Task: estimate the LDA result for L12 ScPd3 [Pm-3m].
Answer: ΔEf -0.88 eV atom⁻¹

Q: What does SevenNet-l3i5 (machine-learned potential) give for AgZn3SbO6 [R-3c]?
A: The ΔEf is -1.06 eV atom⁻¹.

Task: estimate the PBEsol result for monoclinic ZrO2 [P21/c] (+1.5% uniaxial strain along [010], other dimensions held).
Answer: avg. NN distance rNN 2.097 Å, shortest Zr–neighbor distance in the first coordination shell 2.064 Å and longest center-to-vertex distance in the Zr coordination polyhedron 2.282 Å

Q: What does PBEsol give for MgZn2SSe2 [P3m1] (same cell size and shape as CdZn2SSe2)?
A: The lowest Γ-point phonon frequency excluding acoustic modes (imaginary reported as negative) is 48.27 cm^-1, the mean electronic dielectric constant ε∞ is 6.167, the static refractive index n(0) averaged over directions is 2.483 and the refractive index difference ne − no is -0.086.

Q: What does HSE06@PBE give for Ge2Sb2SeTe4 [Cm]?
A: The calculated E_gap is 0.44 eV.
Experiment gives Ge2Sb2SeTe4 (alloy, R-3m) a band gap of 0.59 eV (film, FTIR reflectance and ellipsometry).

Q: What does LDA give for Si2GeN4 [P21/m] (+2% uniaxial strain parallel to [100])?
A: The atomic volume is 11.0 Å³ per atom.

Q: What does PBE give for cubic RuTe2?
A: The lowest Γ-point phonon frequency excluding acoustic modes (imaginary reported as negative) is 98.37 cm^-1.

Q: What does PBEsol give for Ti [Fm-3m]?
A: The atomic volume is 16.7 Å³ per atom.
When Ti (P63/mmc) is measured, the volume is 17.66 Å³/atom (diffraction).

Task: estimate the r2SCAN+SOC result for TiMoTe4 [P-6m2] (remark: doubtful: it includes the strain energy of another functional's geometry).
Answer: ΔEf -0.48 eV atom⁻¹

Q: What does PBEsol give for Li2TaNbO6 [R-3] (+2.4% biaxial strain in the (0001) plane, other dimensions held)?
A: The directional harmonic mean hole mass ⟨1/mh*⟩⁻¹ is 2.019 m_e, the elastic strain energy is 10.66 meV atom⁻¹ and the direction-averaged in-plane stress σip (positive for tension) is 6.814 GPa.

Task: estimate the PBE result for the barium calcium zirconium oxide BaCaZr2O6 [Cmmm].
Answer: atomic volume 14.4 Å³ per atom

Q: What does PBE give for Sc2GeSiO7 [Cm] (pressure: 12 GPa)?
A: The unit cell dimension a is 6.376 Å, the lattice parameter b is 8.400 Å, the unit-cell parameter c is 4.744 Å, the crystallographic density Dx is 4.030 g/cm^3, the avg. NN distance rNN is 1.740 Å and the shortest O–neighbor distance in the first coordination shell is 1.598 Å.

Q: What does HSE06@PBE give for NaCl-type RbI (pressure: 1.5 GPa)?
A: The calculated E_gap is 4.97 eV.
In experiments on RbI (Fm-3m) at ambient pressure, the band gap is 6.24 eV (from Wannier series limit, n=1 and 2 lines, optical exciton series).

Task: estimate the HSE06@PBE result for a nanosheet of Sn2GeMgO4.
Answer: calculated E_gap 3.32 eV

Q: What does GLLB-SC give for the gallium aluminum nitride Ga3AlN4 [Pm]?
A: The directional harmonic mean hole mass ⟨1/mh*⟩⁻¹ is 0.473 m_e.

Task: estimate the LDA result for Ga3P2As [P3m1] (under uniaxial strain of +2.25% in the [0001] direction, other dimensions fixed).
Answer: calculated Eg^dir 1.012 eV

Task: estimate the PBE result for the scandium indium aluminum nitride Sc2In2AlN5 [I4mm].
Answer: ΔEf -0.78 eV atom⁻¹

Task: estimate the MACE-MPA-0 (machine-learned potential) result for intermetallic LiWRu2 [Fm-3m].
Answer: Hill shear modulus 95.42 GPa, polycrystalline Young's modulus (Hill) 252.6 GPa, elastic stiffness coefficient c11 363.3 GPa, elastic stiffness coefficient c12 176.5 GPa, elastic stiffness coefficient c44 96.81 GPa and Poisson's ratio (Voigt–Reuss–Hill average) 0.324

Task: estimate the HSE06@PBE result for the zinc zirconium iodide ZnZrI6 [R3].
Answer: calculated Eg^dir 2.544 eV

Task: estimate the r2SCAN+D3(BJ) result for Ti2SiGe [P21/m].
Answer: calculated E_gap 0.00 eV

Q: What does AM05 give for BaPbZrNbO6 [F-43m]?
A: The near-Fermi-level density of states (DOS, window half-width ≈ 0.2 eV) is 0.311 states/eV per atom.

Q: What does PBEsol give for Ag4OS [P-43m]?
A: The atomic volume is 20.9 Å³ per atom.

Task: estimate the HSE06@PBE result for ZnSiN2 [R-3m] (ε_biax = -3% in the (0001) plane).
Answer: calculated E_gap 3.88 eV

Q: What does PBEsol give for In2YAl3N6 [Cm] (+1% biaxial strain in the (001) plane, other dimensions held)?
A: The conduction-band effective mass is 0.20 m_e.

Q: What does GFN1-xTB (tight binding) give for the ruthenium cobalt nickel silicide RuCo2NiSi8 [Cmmm] (remark: doubtful: it relaxed to a cell whose proportions differ from the given one's by over 8%)?
A: The atomic volume is 14.8 Å³ per atom.

Task: estimate the PBEsol result for intermetallic ZrVMo2 [P2/m].
Answer: mean distance between the zirconium site and the 14 closest atoms 2.948 Å

Q: What does PBE give for Zn2SeTe [R3m] ((0001) in-plane biaxial strain of -3%, no out-of-plane cell relaxation)?
A: The avg. NN distance rNN is 2.489 Å, the shortest Te–neighbor distance in the first coordination shell is 2.576 Å and the longest center-to-vertex distance in the Te coordination polyhedron is 2.635 Å.

Task: estimate the EAM (force field) result for intermetallic Fe9Pt2Ni [P4/mmm] (remark: doubtful: it relaxed to a cell whose proportions differ from the given one's by over 8%).
Answer: Hill shear modulus 83.79 GPa, polycrystalline Young's modulus (Hill) 221.5 GPa, elastic stiffness coefficient c11 357.8 GPa, elastic stiffness coefficient c12 99.11 GPa, elastic stiffness coefficient c13 175.6 GPa and elastic stiffness coefficient c33 252.7 GPa

Task: estimate the HSE06@PBE result for Al4Se3S [P3m1].
Answer: calculated Eg^dir 3.059 eV

Task: estimate the HSE06@PBE result for β-Si3N4 [P63/m] (ε_biax = +0.75% in the (0001) plane).
Answer: calculated E_gap 5.93 eV
Measurements on unstrained Si3N4 (amorphous) find a band gap of 5.0 eV (298 K).

Task: estimate the PBEsol result for Au3Ag2In2Bi3 [C2/m] (+4.5% shear strain between [100] and [010]).
Answer: calculated E_gap 0.00 eV

Q: What does PET-OMAD-S+D3(BJ) (machine-learned potential) give for InGaPSb [P3m1] (pressure: 3 GPa)?
A: The atomic volume is 24.9 Å³ per atom.